Calculated properties

When a (0001) slab of Ti (titanium) (~12 Å thick, outermost Ti replaced by Nb) is calculated with AM05, the D(E) averaged from about 0.2 eV below to about 0.2 eV above EF is 1.006 states/eV per atom. When Au_Rh in GaLi2Rh (F-43m) (1 of 8 replaced) is calculated with DFT-PBE (remark: doubtful: it includes the strain energy of another functional's geometry), the energy of substitution is -0.1 eV. When NaCuO2 (sodium cuprate(III)) (C2/m) is calculated with DFT-PBE, the cell length a is 6.635 Å, the lattice parameter b is 2.773 Å, the c-axis lattice parameter is 6.139 Å and the β angle of the conventional unit cell is 120.4 degrees. In experiments on NaCuO2 (C2/m), a = 6.351, b = 2.747, c = 6.103 Å (powder, time-of-flight neutron diffraction, on the paper's own axes). We ran optB88-vdW on F_O (next to 1 Ti and 1 W) in O5TiW (Pmn2_1) (x_F = 10%) and found that its D(E) averaged from about 0.4 eV below to about 0.4 eV above EF is 0.228 states/eV per atom. When Ni2PdPt2 (Cm) is calculated with DFT (LDA), the mean atomic volume is 13 Å3/atom. When Ga4In2La (Cmm2) is calculated with DFT-r2SCAN (remark: doubtful: it includes the strain energy of another functional's geometry), the ΔE_mix vs. P4/nbm LaIn6 and P4/nbm LaGa6 is 35.33 meV atom⁻¹. When a neutral Sn vacancy in Si2GeSn (P3m1) (36-atom cell) is calculated with DFT-PBE, the D(E) averaged from about 0.4 eV below to about 0.4 eV above EF is 0.219 states/eV per atom. We ran DFT-PBEsol on the (110) surface of Cs2NiO2 (I4/mmm) (9.2 Å film) and found that its average distance from each atom to its closest neighbor is 2.204 Å, its extent of the slab's atomic coordinates along the surface normal is 6.120 Å and its minimum nearest-neighbour distance is 1.684 Å. We ran DFT (LDA) on Si substituting for As (site 2 of 2) in Al5InP3As3 (Cm) (11.1% Si) (remark: doubtful) and found that its net magnetic moment of the simulation cell (spin only) is 0.138 μB and its highest spin magnetic moment among all atomic sites is 0.041 μB. When Bi_Pb in PbS2Sn (P4/mmm) (1 of 8 replaced) is calculated with SCAN, the calculated energy separation between the highest filled and lowest empty states is 0.000 eV. When the (11-20) surface of MgZnO2 (P3m1) (8.2 Å film) is calculated with revPBE, the CBM depth below vacuum is 3.4 eV. When V_N (q = 0) in NaNO2 (sodium nitrite) (Imm2) (32-atom supercell, referenced to the pure elements) is calculated with DFT-r2SCAN, the defect formation energy is 1.4 eV. When Ga_Cd in Al2CdTe4 (I4_1/amd) (1 of 4 replaced) is calculated with DFT (LDA), the calculated energy separation between the highest filled and lowest empty states is 0.000 eV. When CdMgZn2S3Se (Cm) is calculated with DFT-r2SCAN, the average bond length from Zn to its 4 closest atoms is 2.383 Å and the average bond length from Mg to its 4 closest atoms is 2.468 Å. We ran DFT-r2SCAN on WMo (Cmmm) and found that its D(E) averaged from about 0.2 eV below to about 0.2 eV above EF is 0.492 states/eV per atom. We ran r2SCAN+rVV10 on Zr_Ti (q = 0) in N3Ti2Zr (P-3m1) (24 atoms per supercell) and found that its D(E) averaged from about 0.4 eV below to about 0.4 eV above EF is 0.361 states/eV per atom. When N_O (site 4 of 4) in ordered Ba0.5Sr0.5TiO3 (P4mm) (x_N = 16.7%) is calculated with TPSS, the net magnetic moment of the simulation cell (spin only) is 1 μB and the highest spin magnetic moment among all atomic sites is 0.573 μB. We ran PBE0 on Mg5O6Zn (C2/m) and found that its calculated width of the largest electronic gap close to EF is 6.364 eV and its calculated energy separation between the highest filled and lowest empty states is 6.364 eV. We ran DFT-PBE on a (11-20) slab of AuPd (~7 Å thick ({110} of the parent cubic lattice), outermost Pd replaced by Ag) (remark: doubtful) and found that its D(E) averaged from about 0.2 eV below to about 0.2 eV above EF is 0.388 states/eV per atom. When a neutral Te vacancy in MoWS2Te2 (P-6m2) (under -0.75% of biaxial strain in the (0001) plane (on the ordered crystal's own axes), 24-atom cell) is calculated with PBE+D3(BJ), the average nearest-neighbor outward relaxation at the defect site is -0.090 Å and the maximum displacement of a host atom from its unrelaxed position is 0.126 Å. When P_S (next to 3 Hf) in ordered Hf0.5Ti0.5SSe (P3m1) (1 of 8 replaced) is calculated with DFT-r2SCAN, the calculated energy separation between the highest filled and lowest empty states is 0.000 eV. When S2Te2WZr (P-6m2) is calculated with rVV10, the cell length a is 3.597 Å and the c-axis lattice parameter is 13.13 Å. When cubic Laves phase HfNi2 is calculated with SevenNet-0 (machine-learned potential), the mean atomic volume is 14 Å3/atom. As measured, it has a volume of 13.72 Å³/atom (diffraction). We ran DFT-r2SCAN on the (11-20) face of rhombohedral LN (R3c) (10.4 Å thick layer) and found that its CBM depth below vacuum is 3.4 eV. In the lab, LiNbO3 (R3c) shows an electron affinity of 1.5 eV.